{"compound": "Mn2CrBrCl5", "space_group": "Pmn21, no. 31", "method": "r2SCAN+U", "volume [Å³ per atom]": 23.9}
{"compound": "Fe3Pt", "space_group": "Pm-3n, no. 223", "system": "without spin polarization", "experiment": "Fe3Pt (Pm-3m): volume 12.97 Å³/atom (diffraction)", "method": "DFT (PBE)", "volume [Å³ per atom]": 11.9}
{"compound": "Cu2HfS2Cl2", "space_group": "P-3m1", "method": "r2SCAN+rVV10", "volume [Å³ per atom]": 19.9}
{"compound": "Sr3MgHfO6", "space_group": "R-3c", "method": "r2SCAN meta-GGA", "volume [Å³ per atom]": 14.4}
{"compound": "Ca2Ir2Si", "space_group": "C2/c", "experiment": "volume 20.21 Å³/atom (diffraction)", "method": "DFT (PBE)", "volume [Å³ per atom]": 20.6}
{"compound": "LiMoF4", "space_group": "P21/c, no. 14", "method": "r2SCAN+U", "volume [Å³ per atom]": 12.0}
{"compound": "LaMn2Ni3", "space_group": "Amm2, no. 38", "method": "r2SCAN meta-GGA", "volume [Å³ per atom]": 15.6}
{"compound": "NaCdSb", "space_group": "F-43m, no. 216", "method": "r2SCAN+rVV10", "volume [Å³ per atom]": 26.4}
{"compound": "ScMgNi2", "space_group": "Fm-3m, no. 225", "method": "r2SCAN meta-GGA", "volume [Å³ per atom]": 14.7}
{"compound": "Y2ZrO5", "space_group": "C2/c", "method": "r2SCAN meta-GGA", "volume [Å³ per atom]": 13.7}
{"compound": "K4Zn3Sb3", "space_group": "R3m, no. 160", "method": "r2SCAN+rVV10", "volume [Å³ per atom]": 34.9}
{"compound": "CsBiF6", "space_group": "R-3", "experiment": "volume 18.78 Å³/atom (diffraction)", "method": "PBE0", "volume [Å³ per atom]": 20.6}